[CHGNet 0.3.0+D3(BJ) (machine-learned potential)] InTe in P63/mmc (remark: doubtful: it relaxed to a cell whose proportions differ from the given one's by over 8%): cell volume per atom = 35 Å³ per atom [lab value: InTe (Fm-3m): volume 29.22 Å³/atom (diffraction)]
[PBE] HgTe in F-43m (remark: without LO-TO splitting): highest phonon wavenumber at q = 0 (without LO–TO splitting) = 98 cm-1 [lab value: HgTe (zinc blende, F-43m): highest zone-centre phonon 116 cm⁻¹ (film, 1.5 K, resonant Raman scattering)]
[PET-OMat-S (machine-learned potential)] HfPtSi2 in Pmc21: cell volume per atom = 17 Å³ per atom
[WC] Cs2TiF6 in P-3m1, +0.75% biaxial strain in the (0001) plane: cell volume per atom = 18 Å³ per atom [lab value: unstrained Cs2TiF6 (P-3m1): volume 18.59 Å³/atom (295 K, diffraction)]
[PBE] TaMoS4, two-dimensional crystal, biaxial in-plane strain ε = +4.5%: average nearest-neighbour interatomic distance = 2.474 Å, vertical height h between the lowest and highest atoms = 3.033 Å, minimum distance from Mo to its nearest neighbors = 2.470 Å, longest Mo–neighbour distance in the first coordination sphere = 2.470 Å
[rev-vdW-DF2] CdGe2I6 in P-3m1: cell volume per atom = 36 Å³ per atom
[PET-OMat-S (machine-learned potential)] ZnGeN2 in R3m (remark: without LO-TO splitting): highest phonon wavenumber at q = 0 (without LO–TO splitting) = 734 cm-1 [lab value: ZnGeN2 (Pna21): highest zone-centre phonon 785.9 cm⁻¹ (single crystal, polarized micro-Raman)]
[PBE] argutite (GeO2), biaxially strained by +1% in the (001) plane (remark: without LO-TO splitting): highest phonon wavenumber at q = 0 (without LO–TO splitting) = 770 cm-1 [lab value: unstrained GeO2 (rutile-type, P42/mnm): highest zone-centre phonon 873 cm⁻¹ (300 K, micro-Raman spectroscopy)]
[WC] VSnSe4 in P-3m1: magnetization M = 0.2 μB/atom
[optB88-vdW] Fe6PtNi in P4/mmm, biaxially strained by +1% in the (001) plane: calculated VBM–CBM gap = 0.0 eV
[AM05] Mg2GeO4 in Fd-3m: CBM effective mass = 0.32 m_0
[rev-vdW-DF2] fcc Al: cell volume per atom = 17 Å³ per atom [lab value: volume 16.60 Å³/atom (diffraction)]